Simulation summary

With PET-OMat-S (machine-learned potential), we obtain for L10 FeNi [No. 123] a C44 of 121.6 GPa, a Poisson's ratio (Voigt–Reuss–Hill average) of 0.287, a speed of sound (longitudinal, polycrystalline) of 5.793 km s⁻¹, a transverse acoustic velocity v_T in polycrystalline form of 3.165 km s⁻¹ and a θ_D from the mean sound velocity of 469.8 K. When FeNi (alloy, Fm-3m) is measured, the Debye temperature is 419 K (from elastic constants, from low-temperature single-crystal elastic constants).
Calculations on Ni2SrGe [No. 166] with PET-OMat-S (machine-learned potential) yield a C44 of 14.54 GPa, a Poisson's ratio (Voigt–Reuss–Hill average) of 0.308, a speed of sound (longitudinal, polycrystalline) of 4.291 km s⁻¹, a transverse acoustic velocity v_T in polycrystalline form of 2.258 km s⁻¹ and a θ_D from the mean sound velocity of 279.8 K.
With HSE, we obtain for A-type yttrium sesquioxide [No. 164] a C44 of 87.22 GPa, a Poisson's ratio (Voigt–Reuss–Hill average) of 0.352, a speed of sound (longitudinal, polycrystalline) of 6.249 km s⁻¹, a transverse acoustic velocity v_T in polycrystalline form of 2.984 km s⁻¹ and a θ_D from the mean sound velocity of 420.4 K. In the lab, Y2O3 (Ia-3) shows a Poisson's ratio of 0.295 (293 K), a longitudinal speed of sound of 6.88 km/s (at room temperature, by a pulse-echo method, on a polycrystal), a transverse speed of sound of 3.712 km/s (polycrystal, 99.7% dense, ultrasonic) and a Debye temperature of 460 K (approximate).
Calculations on Hg5ZnSeSTe4 [P3m1] (1 + 1 superlattice) with SevenNet-0 (machine-learned potential) yield a C44 of 7.68 GPa, a maximum zone-centre phonon frequency ω_max of the modelled cell of 228.6 cm-1, a Poisson's ratio (Voigt–Reuss–Hill average) of 0.392, a speed of sound (longitudinal, polycrystalline) of 2.570 km s⁻¹, a transverse acoustic velocity v_T in polycrystalline form of 1.083 km s⁻¹ and a θ_D from the mean sound velocity of 113.7 K.
Calculations on Fr2ZnCdAs2 [P-6m2] (1 + 1 superlattice) with r²SCAN yield a C44 of 11.63 GPa, a Poisson's ratio (Voigt–Reuss–Hill average) of 0.259, a speed of sound (longitudinal, polycrystalline) of 2.881 km s⁻¹, a transverse acoustic velocity v_T in polycrystalline form of 1.644 km s⁻¹ and a θ_D from the mean sound velocity of 167.4 K.
Calculations on Ba4SbBiO [I4mm] with MACE-MPA-0 (machine-learned potential) yield a C44 of 12.12 GPa, a Poisson's ratio (Voigt–Reuss–Hill average) of 0.255, a speed of sound (longitudinal, polycrystalline) of 2.941 km s⁻¹, a transverse acoustic velocity v_T in polycrystalline form of 1.686 km s⁻¹ and a θ_D from the mean sound velocity of 165.2 K.
Calculations on Al2ZnCoSc4 [No. 166] with SevenNet-0 (machine-learned potential) yield a C44 of 18.48 GPa, a maximum zone-centre phonon frequency ω_max of the modelled cell of 262.5 cm-1, a Poisson's ratio (Voigt–Reuss–Hill average) of 0.375, a speed of sound (longitudinal, polycrystalline) of 4.954 km s⁻¹, a transverse acoustic velocity v_T in polycrystalline form of 2.217 km s⁻¹ and a θ_D from the mean sound velocity of 282.9 K.
With PET-MAD-S 1.6 (machine-learned potential), we obtain for ZnRu2V [No. 123] a C44 of 68.89 GPa, a Poisson's ratio (Voigt–Reuss–Hill average) of 0.317, a speed of sound (longitudinal, polycrystalline) of 5.514 km s⁻¹, a transverse acoustic velocity v_T in polycrystalline form of 2.854 km s⁻¹ and a θ_D from the mean sound velocity of 401.3 K.